Computed values

[PBEsol] Mn2Ni4ZnGe [C2/m, #12], -2.4% uniaxial strain along [001]: lattice constant a = 7.704 Å, lattice constant b = 3.735 Å, lattice constant c = 7.232 Å, density = 8.723 g/cm³, mean distance to the nearest neighbour = 2.469 Å, shortest distance from Mn to its first shell of neighbours = 2.468 Å
[PBE] HgZnGaSb2 [P2/m, #10], at 8 GPa: lattice constant a = 4.083 Å, lattice constant b = 3.991 Å, lattice constant c = 7.206 Å, density = 8.429 g/cm³, mean distance to the nearest neighbour = 2.740 Å, shortest distance from Ga to its first shell of neighbours = 2.855 Å
[PBE+U] Ba2MnNbO6 [I4/mmm]: lattice constant a = 5.667 Å, lattice constant c = 8.648 Å
[PBE] Sr2ZrNbO6 [P4/mmm]: lattice constant a = 4.117 Å, lattice constant c = 8.242 Å, density = 5.413 g/cm³, mean distance to the nearest neighbour = 2.213 Å
[r2SCAN] Hf4CoIr3Sb4 [P-43m, #215], -3% uniaxial strain along [111]: lattice constant a = 6.208 Å, density = 12.76 g/cm³, mean distance to the nearest neighbour = 2.628 Å, shortest distance from Ir to its first shell of neighbours = 2.649 Å, longest distance from Ir to its first shell of neighbours = 2.726 Å, mean transverse strain = 0.898 %
[PBE] CoNi3B2 [Fmm2, #42], -1.5% uniaxial strain along [001]: lattice constant a = 4.255 Å, lattice constant b = 7.070 Å, lattice constant c = 6.937 Å, density = 8.169 g/cm³, mean distance to the nearest neighbour = 2.116 Å, shortest distance from Co to its first shell of neighbours = 2.130 Å
[PBE] NdCuMnSn2 [P4/nmm]: lattice constant a = 4.425 Å, lattice constant c = 11.21 Å
[PBEsol] Ga2BP3 [Imm2, #44], +3% biaxial strain in the (001) plane: lattice constant a = 3.696 Å, lattice constant b = 11.18 Å, lattice constant c = 5.081 Å, density = 3.848 g/cm³, mean distance to the nearest neighbour = 2.127 Å, shortest distance from Ga to its first shell of neighbours = 2.334 Å
[r2SCAN] ordered Sn0.125Si0.875C [P3m1, #156]: lattice constant a = 3.138 Å, lattice constant c = 20.64 Å, density = 3.880 g/cm³, mean distance to the nearest neighbour = 1.895 Å, shortest distance from C to its first shell of neighbours = 1.839 Å, longest distance from C to its first shell of neighbours = 2.041 Å
[PBE] orthorhombic Tl2Ba2CuO6 [Cmce, #64], -1.6% biaxial strain in the (001) plane: lattice constant a = 5.425 Å, lattice constant b = 23.46 Å, lattice constant c = 5.656 Å, density = 7.776 g/cm³, mean distance to the nearest neighbour = 2.149 Å, shortest distance from Tl to its first shell of neighbours = 2.029 Å [measured: Tl2Ba2CuO6 (Cmce): a = 5.465, b = 23.246, c = 5.497 Å (diffraction, on the paper's own axes); unstrained Tl2Ba2CuO6 (I4/mmm): density = 8.06 g/cm³]
[PBEsol] Ga2AlAs3 [P3m1], -1.2% biaxial strain in the (0001) plane: lattice constant a = 3.948 Å, lattice constant c = 19.85 Å, density = 4.848 g/cm³, mean distance to the nearest neighbour = 2.433 Å, shortest distance from As to its first shell of neighbours = 2.431 Å, longest distance from As to its first shell of neighbours = 2.467 Å
[r2SCAN+rVV10] ordered Si3.5Ge0.5C3 [R3m, #160], at 2 GPa: lattice constant a = 3.042 Å, lattice constant c = 61.15 Å, density = 3.469 g/cm³, mean distance to the nearest neighbour = 1.912 Å, shortest distance from Ge to its first shell of neighbours = 2.477 Å, longest distance from Ge to its first shell of neighbours = 2.477 Å